Computed values

When the point defect V(Ag)× (site 6 of 6) in silver copper tin antimonide (Ag11CuSn3Sb) (space group Pmm2) (32-atom cell, from the pure elements) is calculated with BEEF-vdW (remark: doubtful: it includes the strain energy of another functional's geometry), the formation energy is 0.22 eV.
We ran DFT (r2SCAN) on Pd substituting for Ca in scheelite-type CaMoO4 (space group I41/a) (1 in 4) and found that its net spin moment of the cell is 2 μB and its largest spin moment on one atom is 1.354 μB.
When the (11-20) surface of scandium indium sulfide (ScInS2) (space group P63/mmc) (3.7 Å film) is calculated with HSEsol, the ionization potential is 6.14 eV.
When the (110) surface of intermetallic Pd7Al3 (space group C2/m) (11.6 Å film) is calculated with r²SCAN+D3(BJ), the density of states within about 0.2 eV of the Fermi level is 0.323 states/eV per atom.
When the point defect V(Ga)× (site 3 of 7) in Ga7P4AsSb2 (space group Cm) (28-atom cell) is calculated with hybrid DFT (HSE06), the calculated gap between filled and empty levels is 0.000 eV.
When intermetallic MgNbRuAl (space group F-43m) is calculated with TASK, the calculated smallest direct gap is 1.373 eV.
When the point defect Cu(P)× in CuNpPO (space group P4/nmm) (32-atom cell, from the pure elements) is calculated with DFT (LDA), the formation energy is 2.66 eV.
When the point defect Au(Co) (site 2 of 2) in hafnium zirconium cobalt silicide (Hf3Zr3Co4Si6) (space group Amm2) (1 in 12) is calculated with MACE-MPA-0 (machine-learned potential), the substitution energy is 1.16 eV.
When the point defect Bi(Sb) in lanthanum platinum antimonide (LaPtSb) (space group P63/mmc) (1 in 8) is calculated with DFT (PBEsol), the calculated gap between filled and empty levels is 0.000 eV.
We ran rVV10 on the point defect As(Se) (site 6 of 6) in Ga3InTeSe3 (space group P1) (1 in 12) (remark: doubtful: the moment doesn't fit the electron count, so bands are partly filled on this k-mesh) and found that its net spin moment of the cell is 0.512 μB and its largest spin moment on one atom is 0.048 μB.
When CeRuSn (space group C2/m) is calculated with HSE12s, the calculated band gap is 0.00 eV.
When a (100) surface slab of intermetallic Fe3Pt (about 7 Å thick, with Mn for the outermost Fe) is calculated with DFT (PBEsol), the magnetic moment is 2.51 μB/atom.
When MoWSSe3 (space group P21/m) is calculated with rVV10, the hole mass (harmonic mean over directions) is 0.931 m_e, the shear modulus (Hill average) is 32.78 GPa, the Young's modulus (Hill average) is 81.13 GPa and the Poisson's ratio (Hill average) is 0.237.
We ran hybrid DFT (HSE06) on the point defect C(N) (site 3 of 4) in yttrium scandium indium nitride (Y3Sc3In2N8) (space group R-3m) (1 in 24) (remark: doubtful) and found that its calculated widest gap near the Fermi level is 0.706 eV.
When intermetallic Sr5Sn2 (space group C2/c) is calculated with DFT (r2SCAN), the lattice constant a is 18.17 Å, the lattice constant b is 7.713 Å, the lattice constant c is 8.505 Å, the density is 3.782 g/cm³, the mean distance to the nearest neighbour is 3.365 Å and the β of the conventional cell is 95.47 °.
We ran DFT (r2SCAN) on strontium uranium oxide (SrUO4) (space group R-3m) and found that its volume is 13.7 Å³/atom.
Experimentally, undoped MoMgO4 (C2/m) has a band gap of 4.97 eV (single crystal, optical absorption edge). We ran DFT (PBEsol) on the point defect Si(Mg) in wolframite-type MoMgO4 (space group P2/c) (12.5% Si) and found that its calculated widest gap near the Fermi level is 2.308 eV and its calculated gap between filled and empty levels is 0.000 eV.
When the (110) surface of Cs2TaF2Br4 (space group C2/m) (12.2 Å film) is calculated with DFT (r2SCAN), the work function is 3.46 eV.
We ran r²SCAN+SOC on niobium molybdenum silicide (Nb2Mo3Si10) (space group Fmmm) and found that its density of states within about 0.4 eV of the Fermi level is 0.229 states/eV per atom.
When intermetallic HfPd8Al2 (space group Immm) is calculated with PET-MAD-S 1.6 (machine-learned potential), the volume is 15.4 Å³/atom.
When intermetallic Ca5Pd4Ag (space group P4/mmm) is calculated with MACE-MPA-0 (machine-learned potential), the formation energy is -0.62 eV/atom.
We ran AM05 on Zr2InAl (space group Pmmm) (remark: without LO-TO splitting) and found that its highest zone-center phonon is 276 cm-1.
We ran PBEsol+D3(BJ) on gallium aluminum antimonide (Ga5AlSb6) (space group Pmm2) and found that its calculated gap between filled and empty levels is 0.144 eV.
When the point defect Al(i)× in indium aluminum antimonide (InAl5Sb6) (space group P3m1) (48-atom cell, from the pure elements) is calculated with DFT (PBEsol), the formation energy is 1.99 eV.
We ran GW (G0W0@HSE06) on the point defect V(B)× in SrB2MnO6 (space group R-3) (40-atom cell) (remark: doubtful) and found that its calculated widest gap near the Fermi level is 2.865 eV and its calculated gap between filled and empty levels is 2.865 eV.
We ran vdW-DF3-opt2 on the point defect V(In)× (site 4 of 8) in gold indium antimonide (Au5In8Sb2) (space group Cm) (45-atom cell) (remark: doubtful) and found that its density of states within about 0.4 eV of the Fermi level is 0.351 states/eV per atom.
In experiments on CaCrO4 (I41/amd), the volume is 13.89 Å³/atom (diffraction). We ran DFT (PBEsol) on calcium chromium oxide (CaCrO4) (space group Imma) and found that its volume is 13.8 Å³/atom.
When CaAl2Te4 (space group P4/nbm) is calculated with DFT (PBEsol) (remark: without LO-TO splitting), the highest zone-center phonon is 364 cm-1.
We ran DFT (r2SCAN) on the (100) surface of MnNi4Ge (space group C2/m) (11.2 Å film) and found that its density of states within about 0.2 eV of the Fermi level is 0.694 states/eV per atom, its spin polarisation near the Fermi level is -35.96 % and its largest spin moment on one atom is 3.593 μB.
We ran HISS on the (010) surface of intermetallic Sc3Cu (space group Pnma) (8.7 Å film) and found that its calculated band gap is 0.00 eV.
We ran HSE12s on the (11-20) surface of intermetallic MgYbGa4 (space group P-6m2) (10.9 Å film) and found that its work function is 3.98 eV.
We ran DFT (PBEsol) on MoNi9Al2 (space group P4/mmm) and found that its elastic constant C33 is 296.1 GPa, its elastic constant C44 is 149.1 GPa and its Poisson's ratio (Hill average) is 0.292.